Computed values

| Compound | Space group | Method | Atomic volume [Å3/atom] | observed |
|---|---|---|---|---|
| spinel Yb$_2$FeS$_4$ | - | r2SCAN meta-GGA | 22.7 | volume 22.73 Å³/atom (diffraction) |
| TiWC$_2$ | No. 166 | r2SCAN meta-GGA | 10.2 | - |
| Fe$_5$Zn$_4$ | No. 139 | r2SCAN meta-GGA | 12.5 | - |
| AgCdGaTe$_3$ | No. 20 | HSE06 hybrid DFT | 32.3 | - |
| CuNiO2 | C2/m | r2SCAN+U | 9.6 | - |
| strontium orthostannate | No. 64 | HSE06 hybrid DFT | 14.8 | - |
| Cu$_3$SiSe$_4$ | No. 121 | r2SCAN meta-GGA | 20.5 | - |
| Mg2V4O9 | P-1 | r2SCAN+U | 10.0 | - |
| MgCd$_2$ZnSe$_4$ | No. 121 | r2SCAN+rVV10 | 26.2 | - |
| Ir$_3$S$_8$ | No. 148 | r2SCAN+rVV10 | 16.5 | - |
| Zr$_3$TaC$_2$N$_2$ | No. 166 | r2SCAN meta-GGA | 12.0 | - |
| YHf3N4 | P63/mmc | r2SCAN meta-GGA | 12.2 | - |
| V$_3$MoO$_6$ | No. 155 | r2SCAN+rVV10 | 10.2 | - |
| InAsTe$_3$ | No. 14 | r2SCAN meta-GGA | 36.8 | - |
| SrMg2Sb2 | P-3m1 | r2SCAN meta-GGA | 30.4 | volume 29.96 Å³/atom (diffraction) |
| sodium ferrite | No. 194 | r2SCAN+U | 10.7 | NaFeO2 (Pna21): volume 13.60 Å³/atom (diffraction) |